First-principles data

[vdW-DF-C09] D022 NbNi3 (remark: doubtful: it includes the strain energy of another functional's geometry): E_f = -0.32 eV per atom; vs experimental value: NbNi3 (Pmmn): formation enthalpy -127.2 kJ/mol (powder, calorimetry)
[PET-OMAD-S (machine-learned potential)] C3 Hf1 Ta2 (No. 139): E_f = -0.82 eV per atom
[SCAN] Al5 As5 In1 P1 (No. 6) (remark: doubtful: it includes the strain energy of another functional's geometry): E_f = -0.57 eV per atom
[LDA] GeTiN2O (P21) (remark: doubtful: it includes the strain energy of another functional's geometry): E_f = -1.38 eV per atom
[revPBE] ordered Al0.75Ga0.25P (No. 215) (remark: doubtful: it includes the strain energy of another functional's geometry): E_f = -0.58 eV per atom
[LDA] Li3 P1 S1 Se3 (No. 8): E_f = -0.83 eV per atom
[PBE] Al1 In1 S3 (No. 161): E_f = -0.76 eV per atom
[AM05] ordered Ga0.8Al0.2As (No. 8) (remark: doubtful: it includes the strain energy of another functional's geometry): E_f = -0.35 eV per atom
[r²SCAN] MoGeSi (I4mm) (remark: doubtful: it includes the strain energy of another functional's geometry): E_f = -0.26 eV per atom
[PBEsol] ordered Al0.25In0.5Ga0.25As (No. 111): E_f = -0.27 eV per atom
[PBE] ordered Na0.5Li0.5CuO2 (No. 2): E_f = -1.01 eV per atom
[PBE] Td-WTe2 (remark: doubtful: it includes the strain energy of another functional's geometry): E_f = -0.08 eV per atom; vs experimental value: formation enthalpy -38 kJ/mol (single crystal, 298.15 K, fluorine combustion calorimetry)
[optB88-vdW] Au1 Cu1 Li4 Sb2 (No. 160) (remark: doubtful: it includes the strain energy of another functional's geometry): E_f = -0.49 eV per atom
[PBEsol] WMo (Cmme): E_f = 0.00 eV per atom
[LDA] Pd2GeSi (Cm): E_f = -0.57 eV per atom
[PBE] O1 S1 Sn1 (No. 33): E_f = -0.72 eV per atom
[optB86b-vdW] S2 Se4 Sn3 (No. 8), 2D sheet, thickness 1 layer (remark: doubtful: it includes the strain energy of another functional's geometry): E_f = -0.34 eV per atom
[PBEsol] Mo3 Ru1 Si4 (No. 187): E_f = -0.44 eV per atom
[PBEsol] rock-salt LiH: E_f = -0.45 eV per atom; vs experimental value: formation enthalpy -90.5 kJ/mol (rock-salt, 298 K)
[MACE-MPA-0 (machine-learned potential)] Ga1 O3 Sc1 (No. 161): E_f = -2.80 eV per atom
[PBE] ordered Ba0.25Ca0.75FCl (No. 107): E_f = -3.17 eV per atom
[r²SCAN] CsNiCl3-type CsCdBr3: E_f = -1.60 eV per atom; vs experimental value: formation enthalpy -1.54 eV/atom (powder, 298.1 K, solution calorimetry)
[RPBE] beta-Ga2O3 (C2/m) (remark: doubtful: it includes the strain energy of another functional's geometry): E_f = -1.65 eV per atom; vs experimental value: formation enthalpy -259.9 kcal/mol (298 K)
[rSCAN] Nb1 O5 Ta1 (No. 26) (remark: doubtful: it includes the strain energy of another functional's geometry): E_f = -2.99 eV per atom